{"formula": "BN", "sg": "P-6m2", "experimental value": "optical gap = 6.04 eV (deep-UV cryogenic micro-photoluminescence of the exciton)", "xc": "GW (G₀W₀@PBEsol)", "calculated Eg [eV]": 5.94}
{"formula": "O9Ta2Te2", "sg": "Fdd2", "case": "using the Te2V2O9 cell parameters", "xc": "PBEsol", "effective mass of electrons [m₀]": 0.73}
{"formula": "LiNaNbO6Ta", "sg": "C2", "xc": "PBE", "directional harmonic mean hole mass ⟨1/mh*⟩⁻¹ [m₀]": 2.181}
{"formula": "SnSi5", "sg": "P3m1", "xc": "SevenNet-l3i5 (machine-learned potential)", "elastic stiffness constant C44 [GPa]": 33.59}
{"formula": "Zr2VRu3Si3", "sg": "Amm2", "xc": "LDA", "remark": "doubtful", "ΔEf [eV/atom]": -0.79}
{"formula": "Cl6Rb2W", "sg": "Fm-3m", "case": "using the Cs2WCl6 cell parameters", "xc": "LDA", "density of states within about 0.2 eV of the Fermi energy [states/eV per atom]": 1.247}
{"formula": "YInGa4N6", "sg": "Cm", "xc": "PW91", "remark": "doubtful: it includes the strain energy of another functional's geometry", "ΔEf [eV/atom]": -0.50}
{"formula": "BrNZr", "case": "free-standing 2D crystal", "xc": "LDA", "lowest ω_opt(Γ) (< 0 if imaginary) [cm⁻¹]": 41.01}
{"formula": "Fe6NiPt", "sg": "P4/mmm", "case": "(110) plane strained biaxially by -2.25%", "xc": "EAM (force field)", "remark": "doubtful: it relaxed to a cell whose proportions differ from the given one's by over 8%", "total energy per atom referenced to zero strain [meV atom⁻¹]": 6.628, "average in-plane stress (tensile positive) [GPa]": -3.957}
{"formula": "hexagonal diamond Si", "sg": "P63/mmc", "experimental value": "band gap = 1.2 eV (4-layer polytype, optical transmission)", "xc": "GW (G₀W₀@PBEsol)", "calculated Eg [eV]": 0.90}
{"formula": "CO4Si", "sg": "Fmmm", "case": "at p = 6 GPa", "xc": "PBE", "lattice parameter a [Å]": 4.775, "unit-cell edge length b [Å]": 12.17, "cell length c [Å]": 11.28, "crystallographic density Dx [g cm⁻³]": 2.110, "average nearest-neighbor distance [Å]": 1.439, "average C-site bond length (4 nearest neighbors) [Å]": 1.381}
{"formula": "B2CaCrO6", "sg": "R-3", "xc": "PBE", "ΔEf [eV/atom]": -2.43}
{"formula": "AlN2Y", "sg": "R-3m", "xc": "rev-vdW-DF2", "calculated Eg [eV]": 0.67}
{"formula": "CdS2Zn", "sg": "P3m1", "case": "uniaxial strain ε = -2.4% along [1-100]", "xc": "PBEsol", "total energy per atom referenced to zero strain [meV atom⁻¹]": 2.608, "tension-positive uniaxial stress [GPa]": -1.497}
{"formula": "Co3Cu5", "sg": "Im-3m", "xc": "PBEsol", "volume [Å³/atom]": 11.0}
{"formula": "CO4Sn", "sg": "C2/m", "xc": "PBE", "calculated Eg [eV]": 1.39}
{"formula": "Hf2O7SSi2", "sg": "Cm", "case": "[100], [010] shear strain component = +3.6%", "xc": "r2SCAN", "average nearest-neighbor distance [Å]": 1.741, "shortest Si nearest-neighbour distance [Å]": 1.615, "distance from Si to its farthest first-shell neighbor [Å]": 1.672}
{"formula": "O6SnSr2Ti", "sg": "Fm-3m", "xc": "r2SCAN", "lattice parameter a [Å]": 7.982, "crystallographic density Dx [g cm⁻³]": 5.719, "average nearest-neighbor distance [Å]": 2.134}
{"formula": "As2Li2Mg3S", "sg": "P4/mmm", "xc": "r2SCAN+D3(BJ)", "density of states within about 0.2 eV of the Fermi energy [states/eV per atom]": 0.169}
{"formula": "CaLa", "sg": "P4/mmm", "xc": "SevenNet-0 (machine-learned potential)", "volume [Å³/atom]": 39.6}
{"formula": "InSe", "case": "free-standing 2D crystal, biaxially strained in plane by +4.8%", "xc": "PBE", "total energy per atom referenced to zero strain [meV atom⁻¹]": 27.59, "mean in-plane 2D stress (positive = tensile) [N/m]": 2.508}
{"formula": "Fe2OSe", "sg": "I-4m2", "xc": "PBE", "remark": "not the ground state", "net magnetization [μB per atom]": 1.45}
{"formula": "PbS5Zn4", "sg": "I-4m2", "xc": "LDA", "volume [Å³/atom]": 21.0}
{"formula": "O4TaV", "sg": "P-4m2", "xc": "rev-vdW-DF2", "remark": "doubtful: so small a gap may close between the k-points", "calculated Eg [eV]": 0.03}
{"formula": "Ge2Sc2Se5", "sg": "P-3m1", "xc": "PBE+rVV10L", "remark": "doubtful: it includes the strain energy of another functional's geometry", "ΔEf [eV/atom]": -1.01}
{"formula": "CSi", "sg": "F-43m", "case": "using the GeC cell parameters", "experimental value": "unstrained CSi (cubic, F-43m): C11 = 390 GPa, C44 = 256 GPa; unstrained CSi (zinc blende (3C, beta), F-43m): shear modulus = 192 GPa (quoted earlier experiment), C12 = 142 GPa (quoted earlier experiment); unstrained CSi (β, F-43m): Young's modulus = 410 GPa (whisker)", "xc": "LDA", "G_VRH [GPa]": 168.8, "Young's modulus (Voigt–Reuss–Hill average) [GPa]": 357.6, "elastic stiffness constant C11 [GPa]": 308.6, "elastic stiffness constant C12 [GPa]": 48.36, "elastic stiffness constant C44 [GPa]": 201.0}
{"formula": "CoFeSiZn", "sg": "F-43m", "case": "at p = 6 GPa", "xc": "SCAN", "net magnetization [μB per atom]": 0.99}
{"formula": "PPdPt", "sg": "P-62m", "xc": "PBE", "ΔEf [eV/atom]": -0.33}
{"formula": "CuFeO4", "sg": "Amm2", "xc": "LDA", "volume [Å³/atom]": 8.9}
{"formula": "S5Se3W2Zr2", "sg": "P3m1", "case": "using the W2Mo2S5Se3 cell parameters", "xc": "vdW-DF-cx", "density of states within about 0.4 eV of the Fermi energy [states/eV per atom]": 0.268}
{"formula": "Sb2Te3", "case": "sheet", "xc": "PBEsol", "electron affinity χ [eV]": 4.26}
{"formula": "SiO2", "sg": "P6222", "case": "-3.6% uniaxial strain along [1-100]", "xc": "PBEsol", "total energy per atom referenced to zero strain [meV atom⁻¹]": 6.952, "tension-positive uniaxial stress [GPa]": -4.130}